Simulation summary

When tetragonal Fe2BaPAs in I4mm, No. 107 (+3% biaxial strain in the (110) plane) is calculated with DFT (PBEsol), the volume per atom is 18.8 Å³/atom. We ran DFT (PBE) on cubic InB3P4 in P-43m, No. 215 (+1.6% uniaxial strain along [111]) and found that its volume per atom is 15.1 Å³/atom. When hexagonal AlInO3 in P63/mmc, No. 194 (+1.5% biaxial strain in the (0001) plane) is calculated with DFT (PBEsol), the volume per atom is 11.1 Å³/atom. We ran DFT (PBEsol) on tetragonal S2MoO9 in P4/mmm, No. 123 and found that its volume per atom is 11.7 Å³/atom. We ran MACE-MPA-0 (machine-learned potential) on tetragonal Cu2AuTi in P4/mmm, No. 123 (-1% biaxial strain in the (001) plane) and found that its volume per atom is 14.6 Å³/atom. When tetragonal TiZrBa2O6 in P4mm, No. 99 (-1% uniaxial strain along [100]) is calculated with rigid-ion Morse (force field), the volume per atom is 13.7 Å³/atom. When cubic SnAuZnLi in F-43m, No. 216 is calculated with r²SCAN+SOC, the volume per atom is 17.3 Å³/atom. When cubic dititanium carbide (+0.5% biaxial strain in the (001) plane) is calculated with DFT (PBEsol), the volume per atom is 13.1 Å³/atom. When Al4P2AsSb in Pmm2 (+1% uniaxial strain along [010]) is calculated with DFT-LDA, the volume per atom is 22.6 Å³/atom. We ran DFT (r2SCAN) on trigonal Al2ScYO6 in P-3m1, No. 164 (-2.4% biaxial strain in the (10-10) plane) and found that its volume per atom is 10.8 Å³/atom. Experiment gives unstrained TiN (Fm-3m) a volume of 9.51 Å³/atom (diffraction). We ran PET-OMAD-S (machine-learned potential) on osbornite (titanium nitride) (+2% biaxial strain in the (110) plane) and found that its volume per atom is 9.5 Å³/atom. As measured, YOCl (P4/nmm) has a volume of 16.75 Å³/atom (diffraction). We ran DFT (PBE) on tetragonal yttrium oxychloride and found that its volume per atom is 17.2 Å³/atom. As measured, TiNiSi (Pnma) has a volume of 13.19 Å³/atom (diffraction). When TiNiSi in F-43m is calculated with DFT (r2SCAN), the volume per atom is 14.2 Å³/atom. When tetragonal Cs2ClBr in P4/mmm, No. 123 (+1.2% biaxial strain in the (001) plane) is calculated with PET-OMAD-S (machine-learned potential), the volume per atom is 36.4 Å³/atom. We ran DFT (PBEsol) on TiSn3O8 in Pmmm and found that its volume per atom is 10.5 Å³/atom. We ran SevenNet-l3i5 (machine-learned potential) on hexagonal SnAlMg6 in P-6m2, No. 187 (+2.25% biaxial strain in the (11-20) plane) and found that its volume per atom is 22.3 Å³/atom. In the lab, SnTe (Fm-3m) shows a volume of 31.55 Å³/atom (diffraction). We ran DFT (PBE) on rock-salt tin telluride in Fm-3m, No. 225 and found that its volume per atom is 32.9 Å³/atom. We ran DFT (PBEsol) on trigonal aluminum antimonate in P3221, No. 154 and found that its volume per atom is 15.3 Å³/atom. Measurements on unstrained Ca2SiO4 (P21/c) find a volume of 12.37 Å³/atom (diffraction). When monoclinic dicalcium silicate in P21/c, No. 14 (-4.5% uniaxial strain along [100]) is calculated with MACE-MPA-0+D3(BJ) (machine-learned potential), the volume per atom is 13.4 Å³/atom. When orthorhombic Pb8S3Se5 in Pmm2, No. 25 is calculated with DFT (PBEsol), the volume per atom is 27.4 Å³/atom. Experiment gives unstrained SnO (P4/nmm) a volume of 17.46 Å³/atom (diffraction). When alpha-SnO in P4/nmm (+3.6% biaxial strain in the (001) plane) is calculated with r²SCAN+rVV10, the volume per atom is 17.9 Å³/atom. Experimentally, unstrained RbCl (Fm-3m) has a volume of 35.60 Å³/atom (diffraction). We ran DFT (PBEsol) on cubic rubidium chloride in Pm-3m, No. 221 (+1.2% biaxial strain in the (110) plane) and found that its volume per atom is 29.8 Å³/atom. When trigonal germanium carbide in P3m1, No. 156 is calculated with GFN1-xTB (tight binding), the volume per atom is 12.4 Å³/atom. When hexagonal Mo2WTaP4 in P-6m2, No. 187 is calculated with WC, the volume per atom is 17.9 Å³/atom. In the lab, In (I4/mmm) shows a volume of 25.49 Å³/atom (diffraction). We ran DFT (PBEsol) on bct indium and found that its volume per atom is 25.6 Å³/atom. We ran DFT (PBE) on orthorhombic Na2Ag2Cl3Br in Pmm2, No. 25 and found that its volume per atom is 23.5 Å³/atom. We ran DFT (PBEsol) on TaRhIr2 in P4/mmm and found that its volume per atom is 14.5 Å³/atom. When monoclinic AlGa2InAs4 in Cm, No. 8 (-1.5% uniaxial strain along [001]) is calculated with PET-OMat-S (machine-learned potential), the volume per atom is 24.9 Å³/atom. When rhombohedral AlMg in R-3m, No. 166 is calculated with DFT (PBEsol), the volume per atom is 19.2 Å³/atom. As measured, In2Pt (Fm-3m) has a volume of 21.48 Å³/atom (diffraction). We ran PET-MAD-S 1.6 (machine-learned potential) on damiaoite (In2Pt) and found that its volume per atom is 21.9 Å³/atom. When rhombohedral Co4NbTa in R-3m, No. 166 is calculated with PET-OMat-S (machine-learned potential), the volume per atom is 12.6 Å³/atom. We ran MACE-MPA-0 (machine-learned potential) on orthorhombic CuRh in Pmma, No. 51 (-2.4% uniaxial strain along [010]) and found that its volume per atom is 13.1 Å³/atom.